DFT results

Calculations on the V_Al^× defect (site 3 of 3) in RuCo2Ni3Al6 in I4mm (24-atom supercell, referenced to the pure elements) with rMS-RPBEl (remark: doubtful: it includes the strain energy of another functional's geometry) yield an E_f of 3.33 eV.
As measured, LaTaO4 (Cmc21) has a volume of 13.72 Å³/atom (diffraction). With GGA-PBEsol, we obtain for lanthanum tantalate in C2/c a volume of 13.5 A^3/atom.
Calculations on the Y2SiS (100) surface in I4_1/amd (11.2 Å thick film) with HSE (remark: doubtful: it includes the strain energy of another functional's geometry) yield a surface energy γ of 0.77 J/m^2.
Calculations on the As_Ge defect in PdGeS in Pca2_1 (on 1 of 8 sublattice sites) with HSE yield a ΔE_sub of 0.43 eV.
Calculations on lanthanum cobalt oxyphosphide in P4/nmm with PET-OMat-S (machine-learned potential) yield a volume of 16.3 A^3/atom.
With DFT-LDA, we obtain for a (001) film of TiCoGa2 (about 9 Å thick (on the ordered crystal's own axes), with Si for the outermost Ga) a WF of 4.66 eV.
With r²SCAN, we obtain for an isolated sheet of Sn3Ge2Se10 in C2/m (1-layer slab) an electron affinity of 5.57 eV.
With HSE, we obtain for the As_i^× defect in ferric arsenate in C2 (24-atom supercell, referenced to the pure elements) (remark: doubtful: it includes the strain energy of another functional's geometry) an E_f of 2.24 eV.
With HSE03, we obtain for the BaCaPt (100) surface in P4/nmm (9.4 Å thick film) a DOS within ~0.2 eV of EF of 0.453 states/eV per atom.
With WC, we obtain for a neutral La vacancy (site 3 of 3) in La7Bi3N2 in I4/mmm (24-atom cell, from the pure elements) (remark: doubtful: it includes the strain energy of another functional's geometry) an E_f of 1.87 eV.
Calculations on the Ga_B defect in Sc2Rh5B2Si in P4/mbm (on 1 of 8 sublattice sites) with PET-MAD-S 1.6 (machine-learned potential) yield a ΔE_sub of 0.81 eV.
Calculations on the SiGe (010) surface in P2_1/m (H-passivated thin film, t = 5.9 Å) with HSE yield a nucleus-to-nucleus film thickness excluding hydrogen atoms of 3.981 Å and a minimum pair distance r_min (H atoms omitted) of 2.347 Å.
With SCAN, we obtain for the In_Ga^× defect (site 1 of 2) in InGa4AlN6 in R3 (24-atom supercell, referenced to the pure elements) (remark: doubtful: it includes the strain energy of another functional's geometry) an E_f of 1.33 eV.
With HSE, we obtain for the In_Ga^× defect in InGaAl2N4 in Amm2 (32-atom supercell, referenced to the pure elements) (remark: doubtful: it includes the strain energy of another functional's geometry) an E_f of 1.23 eV.
With PET-OMAD-S (machine-learned potential), we obtain for the Ge_Si defect in Ti3SiN2 in P6_3/mmc (on 1 of 8 sublattice sites) a ΔE_sub of 0.16 eV.
With r²SCAN, we obtain for a (010) film of La3RuSn (about 7 Å thick (on the ordered crystal's own axes), with Lu for the outermost La) a DOS within ~0.2 eV of EF of 0.943 states/eV per atom.
With HSE, we obtain for the Si_Ti^× defect in TiSi4C5 in Imm2 (50-atom supercell, referenced to the pure elements) an E_f of -0.59 eV.
With r2SCAN+rVV10, we obtain for the Li2Cu2TiS4 (001) surface in I-42m (11.2 Å thick film) an electron affinity of 1.92 eV.
Calculations on HgZnSe2 in Pna21 with r2SCAN+D4 yield a volume of 25.6 A^3/atom.
With r²SCAN, we obtain for the N_O defect in LuAlB2O6 in R-3 (on 1 of 24 sublattice sites) a ΔE_sub of 5.13 eV.
With HSE, we obtain for the Ta_W^× defect in Ta3W2N5 in P-6m2 (supercell of 40 atoms) a DOS within ~0.4 eV of EF of 0.284 states/eV per atom.
Calculations on La4RhAg3 in Pmm2 with LDA+U yield a DOS within ~0.4 eV of EF of 0.922 states/eV per atom.
Calculations on Sc4Pd2CuGa in R-3m with HISS yield a DOS within ~0.4 eV of EF of 0.456 states/eV per atom.
Calculations on a (11-20) film of IrCo2Ni (about 8 Å thick, with Rh for the outermost Co) with HSE yield a DOS within ~0.2 eV of EF of 0.289 states/eV per atom, a spin polarisation in the vicinity of the Fermi level of -13.64 % and a largest local magnetic moment (spin contribution) of 2.293 μB.